Computed values

HISS+SOC predicts that HfTi2GeC4 in P3m1 has a calculated smallest direct gap of 1.886 eV.
HSE06 hybrid DFT gives Ba2 Cl1 O3 Sc1 in P4/nmm a calculated smallest direct gap of 5.222 eV.
r2SCAN+rVV10 predicts that hexagonal BN (uniaxially strained by +1% along [11-20]) has a calculated smallest direct gap of 5.114 eV. As measured, BN (hexagonal layered, P63/mmc) has a smallest direct gap of 6.36 eV (film, 300 K, photocurrent excitation spectroscopy).
DFT-LDA gives Hf1 S6 Se4 Sn4 in P3m1 (+0.75% (0001) biaxial strain) a calculated smallest direct gap of 0.820 eV.